Simulation summary

[MACE-MPA-0 (machine-learned potential)] GaAlO3 in #8: enthalpy of formation = -2.6 eV per atom
[LDA] Nb3Hg in #223: enthalpy of formation = 0.0 eV per atom
[WC] M'-YTaO4 in P2/c (remark: doubtful: it includes the strain energy of another functional's geometry): enthalpy of formation = -3.3 eV per atom [measured: formation enthalpy = -2067 kJ/mol, or -3.571 eV/atom (M' monoclinic, powder, 298 K, oxide melt solution calorimetry with literature oxide enthalpies)]
[PBEsol] Fe2MnCoPd2Ni2 in #47, (1+1) SL: enthalpy of formation = 0.0 eV per atom
[SevenNet-0 (machine-learned potential)] NiPtFe2 in P4/mmm, 3 + 3 superlattice: enthalpy of formation = -0.1 eV per atom
[PBE+D3(BJ)] NbWS4 in #187: enthalpy of formation = -1.1 eV per atom
[LDA] ordered Sn0.25Ge0.75Se0.5S0.5 in #6, (2+2) SL (remark: doubtful: it includes the strain energy of another functional's geometry): enthalpy of formation = -0.3 eV per atom
[SCAN] PdAuBi8 in #21 (remark: doubtful: it includes the strain energy of another functional's geometry): enthalpy of formation = 0.0 eV per atom